Computed values

C1 Cl1 La1 N2 (P21/m), under biaxial strain of +4.5% in the (001) plane by DFT (PBEsol) => volume 16.4 Å3/atom [experimental value: unstrained C1 Cl1 La1 N2 (P21/m): volume 15.92 Å³/atom (diffraction)]
K2 Nb1 O6 Ta1 (P4/mmm) by DFT (PBEsol) => volume 12.7 Å3/atom
Cl2 Na1 Tl1 (R-3m) by PET-OMAD-S (machine-learned potential) => volume 26.6 Å3/atom
alpha-lanthanum carbide, under 4 GPa by r2SCAN+D4 => volume 16.3 Å3/atom [experimental value: LaC2 (I4/mmm) at ambient pressure: volume 16.95 Å³/atom (diffraction)]
F5 K1 Na1 V1 (Cmcm) by PBE+U => volume 15.8 Å3/atom
BST 50/50 (Fm-3m) by PBEsol+U => volume 12.5 Å3/atom
K1 Mn1 O8 W2 (P-1) by PBE+U => volume 18.0 Å3/atom
Ag1 Cr1 F6 Pt1 (P31c) by PBE+U => volume 14.0 Å3/atom
ordered Mo5Ge1.5Si1.5 (Fmm2), uniaxially strained by -2.4% along [100] by MACE-MPA-0 (machine-learned potential) => volume 14.4 Å3/atom
cubic GeTe (Fm-3m) by DFT (PBEsol) => volume 25.7 Å3/atom [experimental value: volume 27.16 Å³/atom (diffraction)]
Hf1 O8 Si2 Zr1 (C222) by CHGNet 0.3.0 (machine-learned potential) => volume 11.6 Å3/atom
Ba1 Ce1 Cl3 N1 (Ima2), under biaxial strain of +3.6% in the (001) plane by PET-OMat-S (machine-learned potential) => volume 28.1 Å3/atom
NiCu5 (C2/m), +1% biaxial strain in the (001) plane by DFT (LDA) => volume 10.9 Å3/atom
B1 tantalum(IV) carbide, uniaxially strained by -3% along [111] by PET-OMat-S (machine-learned potential) => volume 11.1 Å3/atom [experimental value: unstrained TaC (Fm-3m): volume 11.04 Å³/atom (diffraction)]
HfZrTaNb2N5 (Imm2) by PET-OMat-S (machine-learned potential) => volume 11.3 Å3/atom
CoVSi2 (P4/mmm) by DFT (LDA) => volume 11.3 Å3/atom
O3-NaCoO2 (R-3m) by DFT (PBEsol) => volume 9.3 Å3/atom
Al2 La1 O6 Sc1 (P4/nbm) by DFT (PBEsol) => volume 10.1 Å3/atom
Cd3ZnS2Se2 (Pm), +0.75% uniaxial strain along [010] by Stillinger-Weber (force field) => volume 25.0 Å3/atom
As3 Cu1 Mg4 (P-6m2) by DFT (PBEsol) => volume 21.1 Å3/atom
Mg2PCl (P3m1) by PET-MAD-S 1.6 (machine-learned potential) => volume 21.5 Å3/atom
Cd2SSe (R3m) by DFT (r2SCAN) => volume 27.1 Å3/atom
zirconium(IV) silicate (F-43m) by MACE-MPA-0 (machine-learned potential) => volume 24.1 Å3/atom [experimental value: ZrSiO4 (I41/amd): volume 10.91 Å³/atom (diffraction)]
NiAl5 (P4/mmm) by EAM (force field) => volume 15.8 Å3/atom
germanium (Cmcm) by DFT (PBE) => volume 25.8 Å3/atom [experimental value: Ge (Fd-3m): volume 22.64 Å³/atom (298 K, diffraction)]
Cs2 F1 I1 (R-3m) by vdW-DF-cx => volume 38.1 Å3/atom
Ca2TaSnO6 (P4/mmm) by DFT (LDA) => volume 12.6 Å3/atom
B2 LaHg by DFT (PBEsol) => volume 28.3 Å3/atom [experimental value: volume 28.85 Å³/atom (diffraction)]
AlTaO4 (P-6m2) by PBE+D3(BJ) => volume 11.3 Å3/atom [experimental value: AlTaO4 (C2/m): volume 11.73 Å³/atom (diffraction)]
Fe1 Hf2 Na1 O6 (Amm2) by DFT (r2SCAN) (remark: not the ground state) => volume 13.7 Å3/atom
N3 Sc2 Y1 (P-3m1), under biaxial strain of -2.4% in the (0001) plane by MACE-MPA-0+D3(BJ) (machine-learned potential) => volume 11.9 Å3/atom
Ga3PAs2 (Pmn21) by PET-OMAD-S (machine-learned potential) => volume 21.8 Å3/atom